First-principles data

Within WC, TiTaSi4 [No. 22] is found to have a density of states within about 0.2 eV of the Fermi level of 0.263 states/eV per atom.

Experimentally, MgO (Fm-3m) has a volume of 9.28 Å³/atom (77 K, diffraction). Within DFT (LDA), MgO [No. 136] is found to have a volume of 12.0 Å³ per atom.

The (11-20) surface of Mg2SSe [R3m] (6.2 Å film) was studied in DFT-PBE, where its mean distance to the nearest neighbour equals 2.436 Å, its distance between the film's outermost nuclei equals 4.505 Å and its shortest distance between two atoms equals 2.373 Å.

Within DFT (LDA), a (110) film of TiFe (thickness ~12 Å, Cr replacing the outermost Fe atoms) is found to have a work function of 4.98 eV.

Within rev-vdW-DF2, TiNbB2 [Amm2] (remark: doubtful: the average over energy may be far from the value at the Fermi level itself, and can even change the other way) is found to have a density of states within about 0.4 eV of the Fermi level of 0.417 states/eV per atom.

Within DFT-PBE, a neutral Ti vacancy (site 1 of 2) in HfTiN2 [P2/m] (24-atom cell, from the pure elements) is found to have a formation energy of 2.19 eV.

Within DFT (LDA), HfTiS4 [No. 156] is found to have a calculated widest gap near the Fermi level of 0.306 eV and a calculated gap between filled and empty levels of 0.306 eV.

The (010) surface of TaNbP2 [Imm2] (10.0 Å film) was studied in DFT-PBE, where its work function equals 4.66 eV.

RbYCdN2 [No. 16] was studied in DFT-PBE, where its calculated band gap equals 0.34 eV.

In the lab, SiO2 (phase not stated) shows an electron affinity of 0.9 eV. Within DFT-PBEsol, the (0001) surface plane of low quartz (SiO2) (d_slab = 5.5 Å) is found to have an electron affinity of 4.78 eV.

TiSnS2Se2 [No. 10] was studied in optB88-vdW, where its density of states at the Fermi level equals 0.267 states/eV per atom.

WMoS3Se [No. 156] was studied in optB88-vdW, where its calculated widest gap near the Fermi level equals 0.685 eV and its calculated gap between filled and empty levels equals 0.685 eV.

Experiment gives Rh (Fm-3m) a volume of 13.75 Å³/atom (diffraction). hcp Rh was studied in DFT-PBE, where its volume equals 14.2 Å³ per atom.

Pb_Al in AlP [No. 119] ((001)-oriented, in-plane biaxial strain of -2%, 1 of 16 sites doped) was studied in DFT-PBE (remark: doubtful: the moment doesn't fit the electron count, so bands are partly filled on this k-mesh), where its net spin moment of the cell equals 0.774 μB and its largest spin moment on one atom equals 0.092 μB.

Within revPBE, a sheet of ZrSnS2Te2 is found to have a density of states within about 0.4 eV of the Fermi level of 0.324 states/eV per atom.

Within HSE06@PBE, a sheet of SnGeSe2 [No. 11] (2 ML) is found to have a calculated band gap of 1.15 eV.

Within r2SCAN+rVV10, Ti2VMoSi8 [No. 21] is found to have a formation energy of -0.50 eV per atom.

Experiment gives Al0.2Ga0.8As (alloy, F-43m) a band gap of 1.76 eV (film, low temperature, -400 mV bias, photocurrent onset). Ga4AlAs5 [Cm] was studied in r2SCAN0, where its calculated widest gap near the Fermi level equals 2.502 eV and its calculated gap between filled and empty levels equals 2.502 eV.

Within DFT (LDA), In3Se2S [No. 8] (remark: doubtful: the gap is so narrow that the bands may be inverted) is found to have a hole mass (harmonic mean over directions) of 0.092 m_e.

Within HSE06@PBE, GaAlN2(100) surface [No. 31] (d_slab = 9.4 Å) is found to have a calculated band gap of 3.75 eV.

Within DFT-PBEsol, Pb substituting for Al (next to 5 Al and 6 Cu) in AlCu [P-1] (1 in 15) is found to have a density of states within about 0.4 eV of the Fermi level of 0.232 states/eV per atom.

Measurements on Ga2O3 (C2/m) find a band gap of 4.9 eV (monoclinic). β-Ga2O3 [C2/m] was studied in DFT (r2SCAN), where its calculated band gap equals 2.60 eV.

The (11-20) surface of InGa2Al2As5 [R3m] (4.1 Å film) was studied in DFT-PBEsol, where its surface energy equals 0.56 J/m².

Within DFT-PBEsol, a (001) film of VNi2 (approximately 8 Å thick) is found to have a density of states within about 0.2 eV of the Fermi level of 1.424 states/eV per atom.

When bulk Ga0.5In0.5P (CuPt-ordered, R3m) is measured, the band gap is 1.85 eV (298 K, ordered alloy, smallest gap observed). Within HSE06@PBE, the (11-20) surface of CuPt-ordered InGaP2 [R3m] (8.0 Å film) is found to have a calculated band gap of 2.01 eV.

Within vdW-DF, PdNiSi2 [Pmn21] is found to have a density of states within about 0.2 eV of the Fermi level of 0.333 states/eV per atom.

MgCdAl2In2S8 [No. 44] was studied in LAK (remark: doubtful: it includes the strain energy of another functional's geometry), where its formation energy equals -1.13 eV per atom.

Within PBEsol+D3, InGaSb2(11-20) surface [No. 156] (d_slab = 4.5 Å) is found to have an electron affinity of 3.78 eV.

Re_Nb in WNbSi4 [No. 12] (substitution level 1/6) was studied in DFT-PBE, where its lattice constant a equals 8.618 Å, its lattice constant b equals 3.251 Å, its lattice constant c equals 6.498 Å, its mean distance from the doped site to its 10 nearest neighbours equals 2.653 Å and its change in volume per atom equals -1.088 %.

A sheet of CdCl2 [P-4m2] (2 layers) was studied in DFT (LDA), where its electron affinity equals 4.42 eV.

Within DFT-PBEsol, In2SnPb [I-42d] is found to have a calculated band gap of 0.00 eV.

HfOs2 Laves phase(10-10) surface (d_slab = 9.0 Å) was studied in DFT (r2SCAN), where its density of states within about 0.2 eV of the Fermi level equals 1.050 states/eV per atom.